First-principles data

Q: What does GW (G0W0 from PBE) give for strontium titanate (space group P4mm)?
A: The calculated smallest direct gap is 3.859 eV.
When SrTiO3 (cubic perovskite) is measured, the smallest direct gap is 3.75 eV (298 K, Gamma-Gamma).

Task: estimate the r2SCAN result for Ba2SrSn3O9 (space group P4/mmm).
Answer: calculated smallest direct gap 2.361 eV

Task: estimate the PBE+D4 result for ordered Mg0.25Cd0.25Zn0.5O (space group P3m1) (biaxial ε∥ = -2.25%, (0001) plane).
Answer: calculated smallest direct gap 0.378 eV

Q: What does LDA give for ordered BaZr0.5Ti0.5O3 (space group P4/mmm) (uniaxial strain ε = +3% along [110])?
A: The calculated smallest direct gap is 1.840 eV.

Task: estimate the PBE result for lead metasilicate (space group R32).
Answer: calculated smallest direct gap 0.869 eV

Q: What does PBE+D3 give for NaAlSi2O6 jadeite?
A: The calculated smallest direct gap is 5.566 eV.

Task: estimate the PBE result for InGaZnO4 (space group R3m) (+1.5% uniaxial strain along [1-100], other dimensions held).
Answer: calculated smallest direct gap 1.017 eV
As measured, unstrained InGaZnO4 (R-3m) has a band gap of 3.27 eV (powder, optical gap).

Q: What does PBEsol give for Ba2PbSn3O9 (space group P4/mmm) (5 GPa)?
A: The calculated smallest direct gap is 1.665 eV.

Task: estimate the GLLB-SC result for a two-dimensional structure of ordered In0.5Ga0.5Se (keeping the InGaS2 lattice).
Answer: calculated smallest direct gap 2.777 eV

Task: estimate the HSE06@PBE result for NaMgP (space group P63mc).
Answer: calculated smallest direct gap 1.684 eV

Q: What does HSE03 give for iridium disulfide (space group Pnma)?
A: The calculated smallest direct gap is 1.005 eV.
Experiment gives it an optical gap of 0.9 eV (orthorhombic, polycrystal, p-type).

Task: estimate the GW (G0W0 from PBE) result for ordered In0.5Al0.5P (space group P3m1).
Answer: calculated smallest direct gap 1.948 eV
Experimentally, In0.5Al0.5P (alloy, F-43m) has a smallest direct gap of 2.69 eV (film, 5 K).

Q: What does vdW-DF-cx give for antifluorite potassium selenide (space group Fm-3m) (keeping the K2S lattice)?
A: The calculated smallest direct gap is 2.761 eV.

Q: What does PBE0@PBE give for Li2TaSbO6 (space group R-3)?
A: The calculated smallest direct gap is 6.052 eV.

Q: What does HSE03 give for GaAl2As2Sb (space group P3m1)?
A: The calculated smallest direct gap is 0.689 eV.

Q: What does PBE give for wurtzite Si0.5Ge0.5?
A: The calculated smallest direct gap is 0.371 eV.

Task: estimate the PBE result for 1T-hafnium disulfide (space group P-3m1) (+3% (0001) biaxial strain, out-of-plane dimension fixed).
Answer: calculated smallest direct gap 1.704 eV

Q: What does PBE give for wurtzite zinc oxide?
A: The calculated smallest direct gap is 0.735 eV.
When it is measured, the band gap is 3.2 eV (wurtzite).

Q: What does HSE06@PBE give for CdZnSn4O10 (space group Amm2)?
A: The calculated smallest direct gap is 2.558 eV.

Q: What does HSE06@PBE give for NaO4I (space group I41/a) (uniaxial strain ε = +1.2% along [110])?
A: The calculated smallest direct gap is 4.020 eV.

Q: What does HSE06 give for ZnCd3Se4 (space group P-43m)?
A: The calculated smallest direct gap is 1.621 eV.

Q: What does HSE06@PBE give for NaBe2BO3F2 (space group R32) (5 GPa)?
A: The calculated smallest direct gap is 8.927 eV.

Q: What does PBE0@PBE give for AlGaO3 (space group Cm)?
A: The calculated smallest direct gap is 5.597 eV.
Experimentally, AlGaO3 (alloy, R-3c) has a band gap of 6.45 eV (film, XPS energy-loss onset).

Q: What does PBE0 give for ZrPtGe (space group F-43m)?
A: The calculated smallest direct gap is 3.219 eV.

Q: What does PBE give for tantalum pentoxide (space group Cmmm) (+3% (001) biaxial strain, out-of-plane dimension fixed)?
A: The calculated smallest direct gap is 2.765 eV.
Measurements on unstrained Ta2O5 (Amm2) find a band gap of 4.0 eV (powder, diffuse reflectance).

Task: estimate the HSE06@PBE result for rhombohedral Bi2Se3 (space group R-3m) (+0.8% biaxial strain in the (0001) plane).
Answer: calculated smallest direct gap 0.482 eV
As measured, unstrained Bi2Se3 (R-3m) has a band gap of 0.3 eV (298 K).

Q: What does HSEsol give for W4SeTe7 (space group P3m1)?
A: The calculated smallest direct gap is 0.994 eV.

Q: What does LDA give for pseudocubic cadmium indium selenide?
A: The calculated smallest direct gap is 0.855 eV.
In experiments on it, the smallest direct gap is 1.73 eV (α, absorption edge).

Q: What does PBEsol give for a sheet of Sb2STe2 (+1.5% biaxial strain in its plane)?
A: The calculated smallest direct gap is 0.822 eV.

Q: What does HSEsol give for ordered Hg0.5Mg0.5Se (space group P3m1)?
A: The calculated smallest direct gap is 1.055 eV.

Q: What does r2SCAN+rVV10 give for Pb3SnO4 (space group Pm) (-2% biaxial strain in the (001) plane)?
A: The calculated smallest direct gap is 1.968 eV.

Task: estimate the HSE06@PBE result for CaCd2P2 (space group P-3m1) (uniaxial strain ε = +1.6% along [11-20]).
Answer: calculated smallest direct gap 1.605 eV
In experiments on unstrained CaCd2P2 (P-3m1), the band gap is 1.58 eV (powder, photoluminescence).